DFT results

optB88-vdW predicts that Zn2SnSe4 (P-42m) has a calculated widest band gap in the vicinity of the Fermi level of 0.452 eV and a calculated HOMO-LUMO gap of 0.452 eV.
HSE06+D3(BJ) predicts that Hf2ZrS4Se2 (No. 1) has a calculated widest band gap in the vicinity of the Fermi level of 1.244 eV and a calculated HOMO-LUMO gap of 1.244 eV.
HISS+SOC gives In8PAs7 (No. 8) a calculated widest band gap in the vicinity of the Fermi level of 0.637 eV and a calculated HOMO-LUMO gap of 0.637 eV.
PBEsol predicts that a neutral vacant Zn site (VZn) (site 2 of 4) in MgZn2Se2Te (No. 156) (48-atom simulation cell) has a calculated widest band gap in the vicinity of the Fermi level of 0.666 eV and a calculated HOMO-LUMO gap of 0.000 eV.
DD-RSH-CAM gives a neutral Sc-on-Al antisite in YScAlInN4 (P2/m) (32-atom cell) a calculated widest band gap in the vicinity of the Fermi level of 2.510 eV and a calculated HOMO-LUMO gap of 2.510 eV.
LAK gives a Sb atom occupying a Hf lattice site (SbHf) (next to 6 S) in a sheet of Hf2TiS5Se (25% Sb substitution) (remark: doubtful) a calculated widest band gap in the vicinity of the Fermi level of 0.260 eV.
Measurements on In0.8Ga0.2As (alloy, zinc blende, F-43m) find a band gap of 0.55 eV (film, 77 K, photoluminescence). HSE06 predicts that In4GaAs5 (No. 82) has a calculated widest band gap in the vicinity of the Fermi level of 0.593 eV and a calculated HOMO-LUMO gap of 0.593 eV.
When undoped BaZr0.5Sn0.5O3 (alloy, Pm-3m) is measured, the band gap is 4.2 eV (UV-vis diffuse reflectance at room temperature). GW (G0W0 from r2SCAN) gives a Se atom occupying an O lattice site (SeO) in Ba2ZrSnO6 (No. 225) (1-in-24 replacement) a calculated widest band gap in the vicinity of the Fermi level of 5.239 eV and a calculated HOMO-LUMO gap of 5.239 eV.
HSE06 gives a neutral vacant Br site (VBr) in a sheet of ZrSHBr (48-atom simulation cell) (remark: doubtful) a calculated widest band gap in the vicinity of the Fermi level of 1.130 eV.
evGW0@r2SCAN gives an Au atom occupying a Be lattice site (AuBe) in orthorhombic beryllium silicon nitride (1-in-8 replacement) a calculated widest band gap in the vicinity of the Fermi level of 3.594 eV and a calculated HOMO-LUMO gap of 1.885 eV.
r2SCAN+D3(BJ) predicts that a neutral Se vacancy (site 1 of 3) in In2SeS (P3m1) (36-atom cell) has a calculated widest band gap in the vicinity of the Fermi level of 0.900 eV and a calculated HOMO-LUMO gap of 0.900 eV.
HSE06 gives Ga substituting for Cd in Ba2CdSe3 (Pnma) (1 in 8) a calculated widest band gap in the vicinity of the Fermi level of 1.828 eV and a calculated HOMO-LUMO gap of 0.000 eV.
HSE06+D3(BJ) predicts that Ge substituting for Al in AlSBr (C2/m) (1 in 12) (remark: doubtful) has a calculated widest band gap in the vicinity of the Fermi level of 1.488 eV.
r2SCAN gives a Sb atom occupying a Te lattice site (SbTe) (site 5 of 6) in MgCd4ZnTe6 (No. 156) (4.17% Sb substitution) (remark: doubtful: the moment doesn't fit the electron count, so bands are partly filled on this k-mesh) a calculated widest band gap in the vicinity of the Fermi level of 0.956 eV and a calculated HOMO-LUMO gap of 0.000 eV.
Experimentally, undoped SiSe2 (phase not stated) has a band gap of 2.4 eV. rVV10 predicts that a Li atom occupying a Si lattice site (LiSi) in orthorhombic silicon diselenide (No. 72) (1-in-12 replacement) (remark: doubtful: the moment doesn't fit the electron count, so bands are partly filled on this k-mesh) has a calculated widest band gap in the vicinity of the Fermi level of 1.120 eV and a calculated HOMO-LUMO gap of 0.000 eV.
r2SCAN gives a neutral vacant As site (VAs) in SrBe2PAs (No. 107) (25-atom simulation cell) a calculated widest band gap in the vicinity of the Fermi level of 0.865 eV and a calculated HOMO-LUMO gap of 0.000 eV.